Simulation summary

| compound | symmetry | system | functional | remark | result | experiment |
|---|---|---|---|---|---|---|
| orthorhombic Tm3B5O12(001) surface | Pmna, #53 | - | DFT-r2SCAN | - | γ_surf 1.26 J/m2 | - |
| tetragonal Ni8Cd2Zn5Al2 | I4/mmm, #139 | - | DFT-r2SCAN | - | average surface energy of the equilibrium crystal shape 1.21 J/m2; dominant facet family's share of the equilibrium crystal shape (ECS) area 45 %; particle flatness (Wulff model) 1.96; particle elongation (Gibbs–Wulff construction) 1; sphericity of the Wulff shape 0.83; E_f of a 5 nm nanoparticle -0.166 eV per atom | - |
| PbI2 | Fd-3m | - | r2SCAN+rVV10 | - | ρ 5.94 g/cm³; E_hull (compound itself excluded from the hull) -729 meV atom⁻¹; crystal binding energy relative to isolated atoms 2.73 eV per atom | PbI2 (P-3m1): density = 6.16 g/cm³ (specific gravity), cohesive energy = 1.97 eV per atom |
| monoclinic TlMg5Cd2InSe8 | P2/m, #10 | - | DFT-r2SCAN | - | modulus of rigidity 17 GPa; Young's modulus 45 GPa | - |
| Ba2MnNi2 | P-3m1 | - | r2SCAN+rVV10 | - | largest site-resolved magnetic moment 3.69 μ_B; magnetisation μ_0M 0.00 T; absolute value of the spin polarization at E_F 0.00 %; lowest energy among non-FM spin configurations, referenced to FM -133 meV per magnetic atom | - |
| double perovskite La2MgSnO6 | - | - | DFT-r2SCAN | - | ρ 6.61 g/cm³; E_hull (compound itself excluded from the hull) -13 meV atom⁻¹; crystal binding energy relative to isolated atoms 6.06 eV per atom | - |
| RhCuAl2 | Cmme | (110) surface | r2SCAN+rVV10 | - | γ_surf 1.93 J/m2 | - |
| orthorhombic Sm3AlO6 | Cmc2_1, #36 | - | r2SCAN+rVV10 | - | ρ 6.86 g/cm³; E_hull (compound itself excluded from the hull) 23 meV atom⁻¹ | - |
| monoclinic Be8Se9 | C2, #5 | - | a learned potential, on slabs that it relaxed and DFT didn't | - | area-weighted surface energy of the Wulff shape (MLIP-relaxed slabs, no DFT relaxation) 0.23 J/m2; relative area of the predominant {hkl} family on the equilibrium crystal shape (ECS), from MLIP-optimized slabs without DFT reoptimization 78 %; Wulff shape flatness (MLIP-relaxed slabs, no DFT relaxation) 6.96; Wulff shape elongation (MLIP-relaxed slabs, no DFT relaxation) 1.02; sphericity of the equilibrium crystal shape from slabs relaxed with a machine-learning potential rather than DFT 0.51 | - |
| tetragonal W2B | I4/mcm, #140 | - | DFT-r2SCAN | - | volume 12.3 Å^3/atom | volume = 12.26 Å³/atom (diffraction) |
| Ta3Re2 | I4/mmm | (110) surface | DFT-r2SCAN | - | γ_surf 3.29 J/m2 | - |
| CeNiGa | Pnma | - | DFT-r2SCAN | - | volume 18.3 Å^3/atom | - |
| cubic Sr8Pd | Fm-3m, #225 | - | DFT-PBEsol | - | net spin moment 0.00 μB per atom | - |
| LiMgNiSb | F-43m | - | DFT-HSE06 | - | ΔE_f -0.45 eV per atom | - |
| WC-type MoN | P-6m2, #187 | - | DFT-r2SCAN | - | compression modulus 371 GPa | MoN (δ, hexagonal): bulk modulus = 345 GPa |
| K3Pt3Si2Bi | P-62m | - | DFT-PBEsol | - | modulus of rigidity 20 GPa; Young's modulus 56 GPa | - |
| monoclinic La12IrNb3O28 | Pm, #6 | - | DFT-HSE06 | - | volume 15.0 Å^3/atom | - |
| orthorhombic ordered Ba0.75Sr0.25Al2 | Pmm2, #25 | - | DFT-r2SCAN | - | ΔE_f -0.29 eV per atom | - |
| cubic Ag3VTe4(311) surface | P-43m, #215 | - | DFT-r2SCAN | may be polar | γ_surf 0.34 J/m2 | - |
| hexagonal YNi4Zn | P6_222, #180 | - | DFT-r2SCAN | - | compression modulus 151 GPa | - |
| tetragonal Pr8CoV3O16(AsO4)4 | I-42m, #121 | - | DFT-r2SCAN | - | ρ 5.08 g/cm³; E_hull (compound itself excluded from the hull) 23 meV atom⁻¹ | - |
| MnTiO4 | P21/c | - | r2SCAN+U | - | largest site-resolved magnetic moment 2.55 μ_B; magnetisation μ_0M 0.00 T; lowest energy among non-FM spin configurations, referenced to FM -4 meV per magnetic atom | - |
| monoclinic ordered IrGe0.5Si0.5(10-1) surface | P2_1/c, #14 | - | DFT-r2SCAN | - | γ_surf 1.62 J/m2 | - |
| rhombohedral EuHg7Zn8Se8S8 | R3m, #160 | - | r2SCAN+rVV10 | the magnetic order is undecided | net spin moment 0.21 μB per atom | - |